DFT results

rev-vdW-DF2 run on ZrS2 [P-6m2] finished: strong-absorption edge at α = 10 × 10⁴ cm⁻¹ = 1.042 eV, reflectance at 589 nm = 23.95 %, real part of the complex refractive index at 589 nm = 2.551, imaginary part of the refractive index at 589 nm = 0.898, real part of the complex refractive index at 193 nm = 1.981, imaginary part of the refractive index at 193 nm = 1.964; vs measured: ZrS2 (P-3m1): refractive index = 1.74 (along c)
GGA-PBEsol run on Re3Ge [I4/mmm] finished: ΔH_f = 0.36 eV atom⁻¹
r²SCAN run on La3Cu4Al4 [I-43m] finished: average DOS within approximately ±0.4 eV of the Fermi level = 0.418 states/eV per atom
r2SCAN-L run on MgCdB4 [Pmmm] finished: average DOS within approximately ±0.4 eV of the Fermi level = 0.203 states/eV per atom
HSE run on Ga3PAs2 [P-3m1] finished: ΔH_f = -0.03 eV atom⁻¹
optB86b-vdW run on PbSnHgSe3 [P21/m] (remark: doubtful: it includes the strain energy of another functional's geometry) finished: ΔH_f = -0.30 eV atom⁻¹
r²SCAN run on Sc2Co3Si [P63/mmc] finished: volumetric mass density = 6.140 g/cm3, avg. NN distance r_NN = 2.477 Å, unit-cell parameter a = 4.982 Å, average Sc-site bond length (16 nearest neighbors) = 2.865 Å; vs measured: a = 4.945, c = 7.91 Å
HSE12s run on TiZnGa [P63/mmc] finished: average DOS within approximately ±0.2 eV of the Fermi level = 0.227 states/eV per atom, G_H = 84.27 GPa, E_Hill = 205.3 GPa, stiffness matrix element C11 = 235.9 GPa, stiffness matrix element C12 = 82.27 GPa, stiffness matrix element C13 = 56.59 GPa
r²SCAN run on Cu2PbSeS2 [Cc] finished: ΔH_f = -0.32 eV atom⁻¹
LDA run on Sc5CoGa4 [P4/mmm], (001)-plane biaxial strain: -2% finished: average DOS within approximately ±0.2 eV of the Fermi level = 0.515 states/eV per atom, DOS spin polarization near E_F = -1.06 %, maximum local spin moment = 0.532 μB
GGA-PBEsol run on Ca2Fe2N3 [C2/m] finished: ΔH_f = -0.69 eV atom⁻¹
PET-MAD-S 1.6+D3(BJ) (machine-learned potential) run on C4H6O2S2 [P-1] finished: volume = 10.7 Å^3/atom; vs measured: volume = 10.92 Å³/atom (153 K, diffraction)